Computed values

stibnite-type Bi₂S₃ / r²SCAN+D3(BJ) / theoretical density 6.824 g/cm^3 / avg. NN distance rNN 2.654 Å / unit-cell edge length a 11.35 Å / unit-cell edge length b 3.982 Å / unit cell dimension c 11.07 Å / average first-shell bond length around the Bi site 2.757 Å; vs experiment: density = 6.8081 g/cm³ (bismuthinite, stibnite type, 299 K, X-ray diffraction), a = 11.354, b = 3.991, c = 11.188 Å (diffraction, on the paper's own axes)
Hf₃Fe₄Al (R3̄m) / r2SCAN / theoretical density 11.45 g/cm^3 / avg. NN distance rNN 2.592 Å / unit-cell edge length a 4.314 Å / unit cell dimension c 21.21 Å / average first-shell bond length around the Fe site 2.758 Å
Rb3TaTe4 (I-43m), +3.6% biaxial strain in the (001) plane / HSE06 / theoretical density 4.174 g/cm^3 / avg. NN distance rNN 3.031 Å / shortest bond length from Te to its first coordination sphere 2.619 Å / distance from Te to its farthest first-shell neighbor 2.619 Å / (001) out-of-plane strain -0.962 %
LiAlSn₂O₆ (Pmm2) / r2SCAN / theoretical density 5.031 g/cm^3 / avg. NN distance rNN 1.945 Å / unit-cell edge length a 3.292 Å / unit-cell edge length b 9.380 Å / unit cell dimension c 3.926 Å / mean distance between the tin site and the 4 closest atoms 2.006 Å
Ca2Ir2Al7Cd (P2/m) / r2SCAN / theoretical density 5.470 g/cm^3 / avg. NN distance rNN 2.605 Å / unit-cell edge length a 7.056 Å / unit-cell edge length b 4.058 Å / unit cell dimension c 8.134 Å / angle between the a and c axes of the conventional cell 93.33 degrees
GaBSb2 (P-4m2) / r2SCAN / theoretical density 5.798 g/cm^3 / avg. NN distance rNN 2.420 Å / unit-cell edge length a 3.999 Å / unit cell dimension c 5.805 Å / mean distance between the antimony site and the 4 closest atoms 2.475 Å
Ir₃Pt₂Ni (C2/m) / r2SCAN / theoretical density 20.24 g/cm^3 / avg. NN distance rNN 2.660 Å / unit-cell edge length a 11.76 Å / unit-cell edge length b 2.725 Å / unit cell dimension c 5.405 Å / angle between the a and c axes of the conventional cell 103.5 degrees
Pb₄Mg₂Se₅Te (P3̄m1) / r2SCAN / theoretical density 7.060 g/cm^3 / avg. NN distance rNN 2.981 Å / unit-cell edge length a 4.247 Å / unit cell dimension c 21.08 Å / mean distance between the magnesium site and the 6 closest atoms 2.914 Å
In₄S₄SeTe (C2/m) / PBEsol / theoretical density 5.794 g/cm^3 / avg. NN distance rNN 2.693 Å / unit-cell edge length a 10.95 Å / unit-cell edge length b 4.383 Å / unit cell dimension c 10.86 Å / angle between the a and c axes of the conventional cell 119.1 degrees
Ba₂CaTaS₆ (C2/m) / r2SCAN / theoretical density 4.413 g/cm^3 / avg. NN distance rNN 2.606 Å / unit-cell edge length a 12.34 Å / unit-cell edge length b 6.922 Å / unit cell dimension c 7.401 Å / angle between the a and c axes of the conventional cell 125.0 degrees
Hf5TaGeC3 (P3m1) / r2SCAN / theoretical density 12.21 g/cm^3 / avg. NN distance rNN 2.344 Å / unit-cell edge length a 3.230 Å / unit cell dimension c 17.80 Å / mean distance between the germanium site and the 6 closest atoms 2.869 Å
Ga₅Al₃Sb₆As₂ (Cm) / r2SCAN / theoretical density 4.959 g/cm^3 / avg. NN distance rNN 2.583 Å / unit-cell edge length a 14.12 Å / unit-cell edge length b 4.274 Å / unit cell dimension c 14.77 Å / angle between the a and c axes of the conventional cell 100.2 degrees
CoPtPd₂Si₄ (Pm) / r2SCAN / theoretical density 8.585 g/cm^3 / avg. NN distance rNN 2.357 Å / unit-cell edge length a 5.418 Å / unit-cell edge length b 3.446 Å / unit cell dimension c 6.001 Å / angle between the a and c axes of the conventional cell 90.33 degrees
Mg₄S₂SeTe (P3m1) / PBEsol / theoretical density 2.956 g/cm^3 / avg. NN distance rNN 2.514 Å / unit-cell edge length a 4.205 Å / unit cell dimension c 13.50 Å / mean distance between the magnesium site and the 4 closest atoms 2.567 Å
WMg₆ (Fm3̄m) / PBEsol / theoretical density 3.628 g/cm^3 / avg. NN distance rNN 2.988 Å / unit-cell edge length a 8.451 Å / mean distance between the magnesium site and the 10 closest atoms 2.988 Å
V₆NiSn (Pm3̄) / PBEsol / theoretical density 7.421 g/cm^3 / avg. NN distance rNN 2.338 Å / unit-cell edge length a 4.763 Å / mean distance between the tin site and the 12 closest atoms 2.698 Å
Ni2Pd2In5Bi (P3m1) / r2SCAN / theoretical density 9.413 g/cm^3 / avg. NN distance rNN 2.709 Å / unit-cell edge length a 4.521 Å / unit cell dimension c 11.10 Å / mean distance between the palladium site and the 11 closest atoms 2.872 Å
Ba₂HgMoO₆ (Fm3̄m) / HSE06 / theoretical density 7.403 g/cm^3 / avg. NN distance rNN 2.159 Å / unit-cell edge length a 8.428 Å / mean distance between the mercury site and the 6 closest atoms 2.313 Å
Fe₃GaN (Cmcm) / PBEsol / theoretical density 8.151 g/cm^3 / avg. NN distance rNN 1.985 Å / unit-cell edge length a 2.730 Å / unit-cell edge length b 9.796 Å / unit cell dimension c 7.656 Å / mean distance between the iron site and the 2 closest atoms 1.885 Å
rock-salt CaS (Fm3̄m) / r2SCAN / theoretical density 2.581 g/cm^3 / avg. NN distance rNN 2.852 Å / unit-cell edge length a 5.704 Å / mean distance between the calcium site and the 6 closest atoms 2.852 Å; vs experiment: density = 2.59 g/cm³ (oldhamite, cubic), a = 5.69 Å (cubic)
Li₂C₂N₂SeS (P1), P1 configuration, 56% heteroatomic pairs / HSE06 / theoretical density 1.654 g/cm^3 / avg. NN distance rNN 1.494 Å / unit-cell edge length a 7.407 Å / unit-cell edge length b 8.587 Å / unit cell dimension c 8.659 Å
Co2Pd (P-3m1) / PBEsol / theoretical density 10.35 g/cm^3 / avg. NN distance rNN 2.457 Å / unit-cell edge length a 2.587 Å / unit cell dimension c 6.210 Å / mean distance between the palladium site and the 12 closest atoms 2.611 Å
Na₄CuCl₅ (R3m) / HSE06 / theoretical density 2.003 g/cm^3 / avg. NN distance rNN 2.575 Å / unit-cell edge length a 4.233 Å / unit cell dimension c 53.34 Å / mean distance between the sodium site and the 4 closest atoms 2.659 Å
Ta2Pt3S4Se6 (P3m1) / rev-vdW-DF2 / theoretical density 8.180 g/cm^3 / avg. NN distance rNN 2.504 Å / unit-cell edge length a 3.590 Å / unit cell dimension c 28.18 Å / mean distance between the tantalum site and the 6 closest atoms 2.548 Å